First-principles data

- B2AsSb (P-4m2), +2% biaxial strain in the (100) plane: PBEsol on HSE06 bands + spin-orbit coupling (remark: doubtful) isotropically averaged electron mobility μe at 300 K 595.4 cm2/V·s, average in-plane electron mobility at 300 K (strain plane) 667.2 cm2/V·s, μn (300 K, normal to strain plane) 451.8 cm2/V·s, isotropically averaged hole mobility (T = 300 K) 3028 cm2/V·s, in-plane averaged hole mobility μh (strained plane, T = 300 K) 1818 cm2/V·s, hole mobility perpendicular to the strained plane at 300 K 5448 cm2/V·s
- SnGeO4 (Cmmm): PBEsol on HSE06 bands + spin-orbit coupling isotropically averaged electron mobility μe at 300 K 386.7 cm2/V·s
- GaBP2 (P3m1): PBEsol on HSE06 bands + spin-orbit coupling isotropically averaged electron mobility μe at 300 K 471.7 cm2/V·s, in-plane (basal) electron mobility at 300 K 464.5 cm2/V·s, c-axis electron mobility μn (300 K) 486.1 cm2/V·s, average in-plane electron mobility at 300 K (strain plane) 464.5 cm2/V·s, μn (300 K, normal to strain plane) 486.1 cm2/V·s, isotropically averaged hole mobility (T = 300 K) 640.5 cm2/V·s
- antifluorite Be2C, -0.8% biaxial strain in the (001) plane: PBEsol on HSE06 bands + spin-orbit coupling isotropically averaged electron mobility μe at 300 K 2390 cm2/V·s, average in-plane electron mobility at 300 K (strain plane) 2063 cm2/V·s, μn (300 K, normal to strain plane) 3045 cm2/V·s, isotropically averaged hole mobility (T = 300 K) 1021 cm2/V·s, in-plane averaged hole mobility μh (strained plane, T = 300 K) 942.6 cm2/V·s
- Sc2GaN3 (Immm): PBEsol on HSE06 bands + spin-orbit coupling isotropically averaged electron mobility μe at 300 K 298.6 cm2/V·s, isotropically averaged hole mobility (T = 300 K) 133.3 cm2/V·s
- MgZnO2 (R-3m): PBEsol on HSE06 bands + spin-orbit coupling isotropically averaged electron mobility μe at 300 K 230.8 cm2/V·s, in-plane (basal) electron mobility at 300 K 220.4 cm2/V·s, c-axis electron mobility μn (300 K) 251.8 cm2/V·s
- rock salt BaTe, at 1 GPa: PBEsol on HSE06 bands + spin-orbit coupling isotropically averaged electron mobility μe at 300 K 62.64 cm2/V·s, isotropically averaged hole mobility (T = 300 K) 44.81 cm2/V·s
- ScAlN2 (R-3m), +3.38% shear strain between [0001] and [11-20]: PBEsol on HSE06 bands + spin-orbit coupling (remark: doubtful) isotropically averaged electron mobility μe at 300 K 493.2 cm2/V·s, isotropically averaged hole mobility (T = 300 K) 296.6 cm2/V·s
- ZnTe, +2% uniaxial strain along [111]: PBEsol on HSE06 bands + spin-orbit coupling isotropically averaged electron mobility μe at 300 K 1384 cm2/V·s, electron mobility along the stress direction at 300 K 1432 cm2/V·s, electron mobility μe at 300 K averaged over directions normal to the stress axis 1361 cm2/V·s, isotropically averaged hole mobility (T = 300 K) 235.8 cm2/V·s, hole mobility parallel to the applied stress at 300 K 103.6 cm2/V·s, 300 K mobility of holes averaged over directions perpendicular to the stress 301.9 cm2/V·s [experiment: ZnTe (F-43m): hole mobility 0.01 m²/(V s), or 100 cm²/(V s) (300 K, p-type); unstrained ZnTe (zincblende, F-43m): electron mobility 340 cm²/(V s) (300 K)]
- w-BN, +3% shear strain between [1-100] and [0001]: PBEsol on HSE06 bands + spin-orbit coupling isotropically averaged electron mobility μe at 300 K 2564 cm2/V·s, isotropically averaged hole mobility (T = 300 K) 682.4 cm2/V·s [experiment: BN (cubic, F-43m): hole mobility 500 cm²/(V s) (5e+18 carriers per cm³, Hall mobility, p-type); unstrained BN (cubic, F-43m): electron mobility 200 cm²/(V s) (300 K)]
- zinc blende CdSe (F-43m): PBEsol on HSE06 bands + spin-orbit coupling isotropically averaged electron mobility μe at 300 K 750.1 cm2/V·s, isotropically averaged hole mobility (T = 300 K) 49.81 cm2/V·s [experiment: electron mobility 500 cm²/(V s) (β, single crystal, 300 K, largest measured, nearly pure), hole mobility 10 cm²/(V s) (zincblende, intrinsic)]
- TiSiC2 (P-4m2), -3% biaxial strain in the (110) plane: PBEsol on HSE06 bands + spin-orbit coupling isotropically averaged electron mobility μe at 300 K 39.45 cm2/V·s, average in-plane electron mobility at 300 K (strain plane) 25.72 cm2/V·s, μn (300 K, normal to strain plane) 66.90 cm2/V·s, isotropically averaged hole mobility (T = 300 K) 353.9 cm2/V·s, in-plane averaged hole mobility μh (strained plane, T = 300 K) 303.7 cm2/V·s, hole mobility perpendicular to the strained plane at 300 K 454.4 cm2/V·s
- hexagonal ZnS, +3% biaxial strain in the (0001) plane: PBEsol on HSE06 bands + spin-orbit coupling isotropically averaged electron mobility μe at 300 K 398.7 cm2/V·s, average in-plane electron mobility at 300 K (strain plane) 403.9 cm2/V·s, μn (300 K, normal to strain plane) 388.3 cm2/V·s, isotropically averaged hole mobility (T = 300 K) 59.24 cm2/V·s, in-plane averaged hole mobility μh (strained plane, T = 300 K) 34.30 cm2/V·s, hole mobility perpendicular to the strained plane at 300 K 109.1 cm2/V·s [experiment: unstrained ZnS (phase not stated): hole mobility 10 cm²/(V s) (300 K, high-purity); unstrained ZnS (zincblende, F-43m): electron mobility 0.014 m²/(V s) (293 K)]
- rutile SnO2 (P42/mnm), +0.75% biaxial strain in the (001) plane: PBEsol on HSE06 bands + spin-orbit coupling isotropically averaged electron mobility μe at 300 K 343.4 cm2/V·s, average in-plane electron mobility at 300 K (strain plane) 294.5 cm2/V·s, μn (300 K, normal to strain plane) 441.2 cm2/V·s [experiment: unstrained SnO2 (P42/mnm): electron mobility 240 cm²/(V s) (approximate)]
- AlBN2 (P-4m2): PBEsol on HSE06 bands + spin-orbit coupling isotropically averaged electron mobility μe at 300 K 658.8 cm2/V·s, in-plane (basal) electron mobility at 300 K 771.9 cm2/V·s, c-axis electron mobility μn (300 K) 432.7 cm2/V·s, isotropically averaged hole mobility (T = 300 K) 91.36 cm2/V·s, basal-plane μp at 300 K 104.7 cm2/V·s, μh (∥ c, 300 K) 64.62 cm2/V·s
- argutite (GeO2), +1% biaxial strain in the (001) plane: PBEsol on HSE06 bands + spin-orbit coupling isotropically averaged electron mobility μe at 300 K 366.4 cm2/V·s, average in-plane electron mobility at 300 K (strain plane) 324.4 cm2/V·s, μn (300 K, normal to strain plane) 450.5 cm2/V·s
- cubic Li2S: PBEsol on HSE06 bands + spin-orbit coupling isotropically averaged electron mobility μe at 300 K 130.8 cm2/V·s, average in-plane electron mobility at 300 K (strain plane) 130.8 cm2/V·s, μn (300 K, normal to strain plane) 130.8 cm2/V·s
- MgO: PBEsol on HSE06 bands + spin-orbit coupling isotropically averaged electron mobility μe at 300 K 295.0 cm2/V·s [experiment: electron mobility 10 cm²/(V s) (rocksalt, 300 K, Hall mobility)]
- ScYAl2N4 (R3m): PBEsol on HSE06 bands + spin-orbit coupling isotropically averaged electron mobility μe at 300 K 311.2 cm2/V·s, in-plane (basal) electron mobility at 300 K 339.2 cm2/V·s, c-axis electron mobility μn (300 K) 255.3 cm2/V·s, isotropically averaged hole mobility (T = 300 K) 276.0 cm2/V·s, basal-plane μp at 300 K 170.7 cm2/V·s, μh (∥ c, 300 K) 486.5 cm2/V·s
- GaN, -3% uniaxial strain along [0001]: PBEsol on HSE06 bands + spin-orbit coupling isotropically averaged electron mobility μe at 300 K 1317 cm2/V·s, electron mobility along the stress direction at 300 K 990.9 cm2/V·s, electron mobility μe at 300 K averaged over directions normal to the stress axis 1481 cm2/V·s, isotropically averaged hole mobility (T = 300 K) 148.2 cm2/V·s, hole mobility parallel to the applied stress at 300 K 291.0 cm2/V·s, 300 K mobility of holes averaged over directions perpendicular to the stress 76.80 cm2/V·s [experiment: unstrained GaN (hexagonal, P63mc): electron mobility 900 cm²/(V s) (298 K); unstrained GaN (wurtzite, P63mc): hole mobility 30 cm²/(V s)]
- antifluorite Li2Se (Fm-3m), +0.5% biaxial strain in the (001) plane: PBEsol on HSE06 bands + spin-orbit coupling isotropically averaged electron mobility μe at 300 K 115.1 cm2/V·s, average in-plane electron mobility at 300 K (strain plane) 122.5 cm2/V·s, μn (300 K, normal to strain plane) 100.4 cm2/V·s, isotropically averaged hole mobility (T = 300 K) 26.62 cm2/V·s, in-plane averaged hole mobility μh (strained plane, T = 300 K) 26.23 cm2/V·s, hole mobility perpendicular to the strained plane at 300 K 27.42 cm2/V·s
- rock salt CaS: PBEsol on HSE06 bands + spin-orbit coupling isotropically averaged electron mobility μe at 300 K 78.99 cm2/V·s, average in-plane electron mobility at 300 K (strain plane) 78.99 cm2/V·s, μn (300 K, normal to strain plane) 78.99 cm2/V·s
- InGaN2 (R-3m), -2% biaxial strain in the (0001) plane: PBEsol on HSE06 bands + spin-orbit coupling isotropically averaged electron mobility μe at 300 K 703.0 cm2/V·s, average in-plane electron mobility at 300 K (strain plane) 687.6 cm2/V·s, μn (300 K, normal to strain plane) 733.6 cm2/V·s, isotropically averaged hole mobility (T = 300 K) 71.30 cm2/V·s, in-plane averaged hole mobility μh (strained plane, T = 300 K) 87.58 cm2/V·s
- AlN, at 8 GPa: PBEsol on HSE06 bands + spin-orbit coupling isotropically averaged electron mobility μe at 300 K 639.7 cm2/V·s, in-plane (basal) electron mobility at 300 K 756.2 cm2/V·s, c-axis electron mobility μn (300 K) 406.7 cm2/V·s, isotropically averaged hole mobility (T = 300 K) 63.41 cm2/V·s, basal-plane μp at 300 K 27.31 cm2/V·s, μh (∥ c, 300 K) 135.6 cm2/V·s [experiment: AlN (P63mc) at ambient pressure: electron mobility 426 cm²/(V s), electron mobility 425 cm²/(V s); AlN (wurtzite, P63mc) at ambient pressure: hole mobility 14 cm²/(V s) (highest value), hole mobility 14 cm²/(V s) (300 K, intrinsic)]
- CdMgS2 (P3m1): PBEsol on HSE06 bands + spin-orbit coupling isotropically averaged electron mobility μe at 300 K 252.4 cm2/V·s, in-plane (basal) electron mobility at 300 K 266.5 cm2/V·s, c-axis electron mobility μn (300 K) 224.1 cm2/V·s, isotropically averaged hole mobility (T = 300 K) 17.34 cm2/V·s, basal-plane μp at 300 K 22.48 cm2/V·s, μh (∥ c, 300 K) 7.042 cm2/V·s
- ZnO (F-43m), -2% uniaxial strain along [001]: PBEsol on HSE06 bands + spin-orbit coupling isotropically averaged electron mobility μe at 300 K 305.7 cm2/V·s, electron mobility along the stress direction at 300 K 307.1 cm2/V·s, electron mobility μe at 300 K averaged over directions normal to the stress axis 305.0 cm2/V·s [experiment: ZnO (phase not stated): electron mobility 205 cm²/(V s) (single crystal, 1e+17 carriers per cm³, 298 K, n-type, undoped, as-grown from gas phase)]
- LiBC (P63/mmc), +0.5% uniaxial strain along [1-100]: PBEsol on HSE06 bands + spin-orbit coupling isotropically averaged electron mobility μe at 300 K 439.4 cm2/V·s, electron mobility along the stress direction at 300 K 367.0 cm2/V·s, electron mobility μe at 300 K averaged over directions normal to the stress axis 475.6 cm2/V·s, isotropically averaged hole mobility (T = 300 K) 110.5 cm2/V·s, hole mobility parallel to the applied stress at 300 K 98.26 cm2/V·s, 300 K mobility of holes averaged over directions perpendicular to the stress 116.5 cm2/V·s
- ScInN2 (P3m1), +2.4% biaxial strain in the (0001) plane: PBEsol on HSE06 bands + spin-orbit coupling isotropically averaged electron mobility μe at 300 K 434.9 cm2/V·s, average in-plane electron mobility at 300 K (strain plane) 542.5 cm2/V·s, μn (300 K, normal to strain plane) 219.9 cm2/V·s
- GaAs: PBEsol on HSE06 bands + spin-orbit coupling isotropically averaged electron mobility μe at 300 K 9182 cm2/V·s, isotropically averaged hole mobility (T = 300 K) 399.6 cm2/V·s [experiment: electron mobility 8500 cm²/(V s) (300 K, handbook's upper value for pure samples), hole mobility 400 cm²/(V s) (300 K, handbook's upper value for pure samples)]
- half-Heusler HfPtGe: PBEsol on HSE06 bands + spin-orbit coupling isotropically averaged electron mobility μe at 300 K 67.03 cm2/V·s, electron mobility along the stress direction at 300 K 67.03 cm2/V·s, electron mobility μe at 300 K averaged over directions normal to the stress axis 67.03 cm2/V·s, isotropically averaged hole mobility (T = 300 K) 194.2 cm2/V·s, hole mobility parallel to the applied stress at 300 K 194.2 cm2/V·s, 300 K mobility of holes averaged over directions perpendicular to the stress 194.2 cm2/V·s
- GaP, -1% biaxial strain in the (001) plane: PBEsol on HSE06 bands + spin-orbit coupling isotropically averaged electron mobility μe at 300 K 357.6 cm2/V·s, average in-plane electron mobility at 300 K (strain plane) 290.9 cm2/V·s, μn (300 K, normal to strain plane) 491.1 cm2/V·s, isotropically averaged hole mobility (T = 300 K) 335.2 cm2/V·s, in-plane averaged hole mobility μh (strained plane, T = 300 K) 348.2 cm2/V·s, hole mobility perpendicular to the strained plane at 300 K 309.2 cm2/V·s [experiment: unstrained GaP (F-43m): electron mobility 200 cm²/(V s), hole mobility 135 cm²/(V s) (295 K, Hall mobility)]
- AlBNP (P3m1): PBEsol on HSE06 bands + spin-orbit coupling isotropically averaged electron mobility μe at 300 K 349.3 cm2/V·s, in-plane (basal) electron mobility at 300 K 285.3 cm2/V·s, c-axis electron mobility μn (300 K) 477.4 cm2/V·s, electron mobility along the stress direction at 300 K 285.3 cm2/V·s, electron mobility μe at 300 K averaged over directions normal to the stress axis 381.4 cm2/V·s, isotropically averaged hole mobility (T = 300 K) 185.0 cm2/V·s